YBiWO6 (P-31c) | HSE06 | calculated E_gap 2.60 eV [measured: YBiWO6 (phase not stated): band gap 2.7 eV]
Cs10O3I4 (I4/mmm) | r2SCAN+rVV10 | mean atoms-in-molecules (AIM) charge on Cs 0.77 e | mean atoms-in-molecules (AIM) charge on O -1.49 e | mean atoms-in-molecules (AIM) charge on I -0.81 e
PbTa3(PO4)6 (R3) | r2SCAN | hull distance 5 meV atom⁻¹ | E_coh per atom 5.92 eV/atom | calculated density 4.46 g cm⁻³ | E_form (SOC) -2.519 eV/atom
cubic dicalcium germanide | r2SCAN | pressure coefficient of the band gap dE_g/dP -25.5 meV/GPa | calculated hydrostatic deformation potential of the gap (dE_g/dlnV) 0.97 eV | calculated rate of change of the minimum vertical gap with the natural logarithm of volume 1.21 eV | bulk modulus B 38.2 GPa
Ag2FeF6 (P42/mnm) | r2SCAN+U | PDOS(EF) of silver 4d orbitals per eV per atom of Ag 1.24 | PDOS(EF) of iron 3d orbitals per eV per atom of Fe 0.071 | PDOS(EF) of fluorine 2p orbitals per eV per atom of F 0.19
In8GaBi6 (R-3) | r2SCAN+rVV10 | V/N 31.3 Å³ per atom
YRuZn (Pnma) | r2SCAN | mean atoms-in-molecules (AIM) charge on Y 1.59 e | mean atoms-in-molecules (AIM) charge on Ru -1.41 e | mean atoms-in-molecules (AIM) charge on Zn -0.19 e
L12 MgAg3 (Pm-3m) | r2SCAN | shortest Mg–Ag distance 2.91 Å
Ca2NbMoO6 (P21/c) | r2SCAN+U | maximum sphere-projected spin moment 1.68 Bohr magnetons | average spin splitting in the highest 1 eV of occupied states 0.021 eV | avg. spin splitting (CBM to CBM + 1 eV) 0.027 eV | stabilization energy of the best altermagnetic state over the best competing magnetic state 0.3 meV per magnetic atom
CuAg12Au3 (P4/mmm) | r2SCAN | mean atoms-in-molecules (AIM) charge on Cu 0.13 e | mean atoms-in-molecules (AIM) charge on Ag 0.08 e | mean atoms-in-molecules (AIM) charge on Au -0.36 e
Al2Np2O5 (P4/mmm) | r2SCAN+U | V/N 11.5 Å³ per atom
YRhPd2B (P4/mmm) | r2SCAN | EFG tensor eigenvalue Vzz for Y 4.56 ×10²¹ V/m² | electric field gradient asymmetry η at the yttrium nucleus 0.00 | EFG tensor eigenvalue Vzz for Rh 0.25 ×10²¹ V/m² | electric field gradient asymmetry η at the rhodium nucleus 0.00 | EFG tensor eigenvalue Vzz for Pd -9.25 ×10²¹ V/m² | electric field gradient asymmetry η at the palladium nucleus 0.34
Ta2NbRh (P4/mmm) | r2SCAN | mean Bader atomic volume of tantalum 16.1 Å³ | mean Bader atomic volume of niobium 16.0 Å³ | mean Bader atomic volume of rhodium 19.2 Å³
BeCl2 (beryllium chloride) (I41/acd) | r2SCAN | V/N 22.1 Å³ per atom [measured: volume 21.09 Å³/atom (diffraction)]
YNi2Al9 (I41/amd) | r2SCAN (remark: metallic, and in good metals electrons carry most of the heat) | bulk-to-shear modulus ratio 2.62 | longitudinal sound velocity 6.39 km/s | transverse elastic wave velocity vt 3.21 km/s | average elastic wave velocity vm 3.60 km/s | Debye temp. 429 K | lower limit of lattice thermal conductivity 1.1 W m⁻¹ K⁻¹
Ca2Ir2Zn (C2/c) | r2SCAN | magnetic moment per atom 0.12 Bohr magnetons per atom